DFT results

According to PET-OMat-S (machine-learned potential), AlGaNp [P6/mmm] (P6/mmm ordering, 20% unlike pairs) has a V/N of 19.0 Å3/atom.
At the DFT-r2SCAN level, Pd5Si2 [C2/c] (at 2 GPa) shows a V/N of 14.6 Å3/atom.
At the MS1 level, C14 Laves phase Cr2Ti (-2% (0001) biaxial strain) shows a V/N of 12.8 Å3/atom. When unstrained Cr2Ti (P63/mmc) is measured, the volume is 14.05 Å³/atom (diffraction).
At the WC level, NaO3Ru [R-3c] (remark: not the ground state) shows a density of states N(E) averaged over approximately E_F ± 0.4 eV of 0.725 states/eV per atom, a spin polarization near E_F of 6.78 % and a largest atomic spin magnetic moment of 0.380 Bohr magnetons.
According to DFT-r2SCAN, Ti2Ta2Nb2C3 [C2/m] (-0.75% uniaxial strain along [100]) has a theoretical band-gap energy of 0.00 eV.
At the DFT-r2SCAN level, Al3Ti4V [I4/mmm] shows a formation energy of -0.36 eV atom⁻¹.
According to GLLB-SC, PbSSeZn [P63mc] has a directionally averaged hole effective mass (harmonic mean) of 0.737 m₀.
At the PET-OMat-S (machine-learned potential) level, ScNi2InN [P4/mmm] shows an elastic modulus C44 of 42.45 GPa, a Poisson's ratio ν_H in the Hill approximation of 0.320, a longitudinal sound speed in the polycrystalline material of 5.434 km s⁻¹, a polycrystalline shear wave velocity of 2.797 km s⁻¹ and a Debye temperature from elastic constants of 389.0 K.
According to MS0, C26H26Br2N2O3 [P-1] (remark: doubtful: it includes the strain energy of another functional's geometry) has a formation energy of -0.13 eV atom⁻¹.
At the MACE-MPA-0 (machine-learned potential) level, In3Sc3Se8Sn [R-3m] shows a shear modulus (VRH average) of 18.83 GPa, a modulus of elasticity (Hill average) of 47.12 GPa, an elastic modulus C11 of 68.38 GPa, an elastic modulus C12 of 16.04 GPa, an elastic modulus C13 of 18.08 GPa and an elastic modulus C33 of 46.80 GPa.
According to PET-OMat-S (machine-learned potential), Al4Co2TaTi [Pmm2] has a frequency of the lowest Γ-point optical mode (negative values denote imaginary frequencies) of 70.48 cm^-1.
At the DFT-PBEsol level, Pb3S2Te [C2/m] (C2/m order) shows a V/N of 28.2 Å3/atom.
At the PET-MAD-S 1.6 (machine-learned potential) level, Ti4GeC2P [P-6m2] (-1% uniaxial strain along [11-20]) shows a V/N of 12.9 Å3/atom.
At the rVV10 level, C10H8N2 [P21/c] (at 3 GPa) shows a V/N of 8.7 Å3/atom. Experimentally, C10H8N2 (P21/c) at ambient pressure has a volume of 10.67 Å³/atom (100 K, diffraction).
According to DFT (LDA), Au4Ca5Cd [P4/mmm] (remark: doubtful) has a density of states N(E) averaged over approximately E_F ± 0.2 eV of 0.669 states/eV per atom.
At the PET-OMat-S (machine-learned potential) level, Fe3NiPd2 [Imma] ((001) biaxial strain, ε_∥ = +1.6%, ε_⊥ = 0) shows an E_strain of 7.098 meV per atom and an avg. in-plane stress (+ = tension) of 5.272 GPa.
At the DFT-HSE06 level, AgBa2O6Sb [I4/m] (-1.2% [001] uniaxial strain) shows a lattice parameter a of 5.602 Å, a cell length c of 9.193 Å, a calculated density of 6.910 g cm⁻³, an avg. NN distance r_NN of 2.139 Å, a shortest Ag–neighbor distance in the first coordination shell of 2.006 Å and a maximum first-shell bond length around silver of 2.006 Å.
At the DFT-r2SCAN level, AlCu5Ni2 [C2/m] (at 15 GPa) shows a lattice parameter a of 7.912 Å, a unit-cell edge length b of 3.455 Å, a cell length c of 6.903 Å, a calculated density of 9.041 g cm⁻³, an avg. NN distance r_NN of 2.431 Å and a shortest Al–neighbor distance in the first coordination shell of 2.426 Å.
According to DFT-r2SCAN, Ga4HfZr2 [Immm] has a theoretical band-gap energy of 0.00 eV.
According to PET-OMAD-S (machine-learned potential), Au3Li7 [C2/m] (lattice parameters set to Au3Ag7 values) has a shear modulus (VRH average) of 15.37 GPa, a modulus of elasticity (Hill average) of 38.26 GPa, a Poisson's ratio ν_H in the Hill approximation of 0.244, a longitudinal sound speed in the polycrystalline material of 2.672 km s⁻¹, a polycrystalline shear wave velocity of 1.554 km s⁻¹ and a Debye temperature from elastic constants of 200.9 K.
At the DFT-r2SCAN level, Mg3O6Sn2Zn [P4mm] (at 4.5 GPa) shows a conduction-band effective mass of 0.30 m₀.
According to DFT-HSE06, ErO2Pd [R-3m] has a magnetic moment per atom of 0.69 Bohr magnetons per atom.
At the SCAN level, CsAsCl6 [F-43m] (on the lattice of CsVCl6) shows a conduction-band effective mass of 0.68 m₀.
According to WC, Al6Ge2Mn [P-62m] has a density of states N(E) averaged over approximately E_F ± 0.2 eV of 0.390 states/eV per atom.
According to DFT-PBEsol, Al3NiRu4 [P4/mmm] has a theoretical band-gap energy of 0.00 eV.
At the SCAN0 level, C16H12N8Se2 [P-1] (at 3 GPa) shows a theoretical band-gap energy of 3.60 eV.
At the DFT-r2SCAN level, HgPbS2 [P3m1] shows a V/N of 26.9 Å3/atom.
According to DFT-r2SCAN, Ag3BaGa4PdSr [I212121] (+3% [001] uniaxial strain) has a lattice parameter a of 6.300 Å, a unit-cell edge length b of 6.395 Å, a cell length c of 22.12 Å, a calculated density of 6.961 g cm⁻³, an avg. NN distance r_NN of 2.782 Å and a shortest Pd–neighbor distance in the first coordination shell of 2.577 Å.
At the DFT-PBEsol level, FeMn2Sn3 [Cmmm] shows a density of states N(E) averaged over approximately E_F ± 0.2 eV of 0.492 states/eV per atom, a spin polarization near E_F of -39.23 %, a largest atomic spin magnetic moment of 2.218 Bohr magnetons, a spin-orbit-induced magnetic anisotropy energy (positive for an easy axis) of 0.016 meV per atom, a volumetric magnetocrystalline anisotropy K_mc (positive for easy axis, negative for easy plane) of 0.150 MJ/m³ and a μ_orb of the most magnetic element of 0.038 Bohr magnetons.
According to PET-OMAD-S (machine-learned potential), Sr4Ir4Ga2SiGe [I4mm] (+1.2% uniaxial strain along [100]) has an E_strain of 1.448 meV per atom and a σ_uniaxial (tensile > 0) of 1.594 GPa.
At the LDA (VWN) level, HfInMg2 [P4/mmm] shows a density of states N(E) averaged over approximately E_F ± 0.2 eV of 0.460 states/eV per atom and an average Fermi velocity of 4.955 10⁵ m/s.
According to DFT-PBEsol, InGa2Al3As6 [R3] has a theoretical minimum direct energy gap of 0.747 eV.